Computed values

| Compound | Symmetry | System | Theory | Result | experiment |
|---|---|---|---|---|---|
| TiZrO4 | Cmmm | at 5 GPa | RPBE | theoretical energy gap 2.28 eV | TiZrO4 (alloy, Pbcn) at ambient pressure: band gap 3.65 eV (diffuse reflectance at room temperature) |
| HfTa2ZrSi4 | Pmm2 | +1% biaxial strain in the (001) plane | DFT-r2SCAN | density of states N(E) averaged over approximately EF ± 0.2 eV 0.391 states/eV per atom; mean in-plane normal stress in the tension-positive convention 2.040 GPa | - |
| SiGeSeS3 | P1 | - | PET-MAD-S 1.6 (machine-learned potential) | lowest zone-center optical phonon frequency (negative if imaginary) 82.23 cm-1 | - |
| MoSiC2 | P63mc | +2% biaxial strain in the (0001) plane | DFT-PBEsol | mean atomic volume 11.8 Å3/atom | - |